Computed values

At the r2SCAN+rVV10 level, ZnSnSiO5 (space group Cmme) shows a calculated least direct gap of 2.69 eV.

According to r2SCAN+rVV10, CdZnSnSbAsTe (space group P3m1) has a formation energy of -0.22 eV per atom.

According to r²SCAN, Fe6Zn (space group C2/m) (remark: the magnetic order is undecided) has a magnetic moment of 2.27 μB per atom.

At the r²SCAN level, Tc2ZnSi3 (space group Amm2) shows a bulk modulus of 219 GPa.

According to r²SCAN, TiMoPt2 (space group Pmma) has a volume of 15.2 Å³ per atom.

At the r²SCAN level, the (221) surface of L12 ZrPt3 (space group Pm-3m) shows a work function of 4.54 eV.

At the spin-polarised G₀W₀@HSE06 level, Mn3MoO6 (space group R3) (start: HSE06) shows a margin from the conduction edge up to the lowest empty d level by G0W0 from HSE06 of 0.00 eV.

At the r2SCAN+U+rVV10 level, YBiCoO6 (space group P-1) shows a density of 6.37 g/cm³ and an energy above competing phases of 55 meV/atom.

At the r²SCAN level, Mn2CuAl (space group P4/mmm) shows a volume of 13.7 Å³ per atom.

According to r²SCAN, BaCrS2 (space group P4/nmm) has a spin polarisation of a current along its best direction of 0.00 %, a largest altermagnetic splitting of 0.00 eV and a mean altermagnetic splitting of 0.000 eV.

At the r²SCAN level, YFe3Si2(11-20) surface (space group P6/mmm) shows a surface energy of 2.07 J/m².

At the r2SCAN+DMFT at 600 K, paramagnetic level, VSe5 (space group C2) (double counting: following, bands: r2scan, kelvin: 600) shows a paramagnet's largest lasting local moment along one axis by DMFT of 1.22 μB and a largest instantaneous local moment along one axis by DMFT of 1.92 μB.

At the r2SCAN+rVV10 level, BiAuHfTe4 (space group Cc) shows a formation energy of -0.46 eV per atom.

According to r²SCAN, Mn3WN4 (space group Pmn21) has a formation energy of -0.63 eV per atom.

At the r²SCAN level, ScMg2Si2 (space group P63/mmc) shows a density of 2.37 g/cm³, an energy above competing phases of 156 meV/atom, a cohesive energy of 3.67 eV/atom and a states at Fermi level of 0.17 per eV per atom.

According to r²SCAN, CrTe(103) surface (space group P42/mmc) has a work function of 4.86 eV.

According to r²SCAN, FeGa2Al (space group P42/mnm) has a formation energy of -0.11 eV per atom.

As measured, CuTe (Pmmn) has a formation enthalpy of -23.5 kJ/mol, or -0.122 eV per atom (give or take 0.016, at 298 K, from the electromotive force of cells). At the r2SCAN+rVV10 level, CuTe (space group C2/m) (treated as non-magnetic) shows a formation energy of -0.07 eV per atom.

According to r2SCAN+rVV10, SnSe2 (space group Pa-3) has a shear modulus of 2 GPa and a Young's modulus of 6 GPa.

At the r²SCAN level, Co2Ni4B (space group P4/nbm) (remark: the magnetic order is undecided) shows a magnetic moment of 0.74 μB per atom.

According to r²SCAN, ZrNb5C5 (space group C2/m) has a bulk modulus of 259 GPa.

According to PBEsol+DMFT at 600 K, paramagnetic, CoSi(BO3)2 (space group R-3) (double counting: following, bands: pbesol, kelvin: 600) has a paramagnet's largest lasting local moment along one axis by DMFT of 2.90 μB and a largest instantaneous local moment along one axis by DMFT of 2.91 μB.

At the r²SCAN level, KHf10Ta20Te10 (space group I4/m) shows a bulk modulus of 33 GPa.

At the r²SCAN level, MnOsB2 (space group P-6m2) shows a largest atomic moment of 3.78 μB, a magnetisation of 0.00 T, a size of the spin polarisation at Fermi level of 0.00 % and a lead of parallel spins over the best other order of -22 meV per magnetic atom.

At the r²SCAN level, ScPt2In (space group Fm-3m) shows a magnetic moment of 0.00 μB per atom.

At the r2SCAN+rVV10 level, Pt3GeSe5 (space group Cm) shows a density of 9.72 g/cm³, an energy above competing phases of 25 meV/atom, a cohesive energy of 4.47 eV/atom and a states at Fermi level of 0.13 per eV per atom.

At the r²SCAN level, SrZn2MoN4 (space group Pnma) shows a calculated band gap of 2.03 eV.

At the r²SCAN level, Nb5Si2 (space group C2/c) shows a magnetic moment of 0.00 μB per atom.

At the r²SCAN level, Ba3NiTe4 (space group P4/nmm) shows a calculated band gap of 0.00 eV.

At the r2SCAN+U level, Cu3TiO4 (space group C2/m) shows a density of 5.29 g/cm³ and an energy above competing phases of 20 meV/atom.

At the r²SCAN level, SrFeF5 (space group C2/c) shows a largest altermagnetic splitting of 0.01 eV, a mean altermagnetic splitting of 0.002 eV and a lead of the best altermagnetic order over the best other of 0.0 meV per magnetic atom.

At the r²SCAN level, Mn3B (space group P42/n) shows a magnetic moment of 0.00 μB per atom.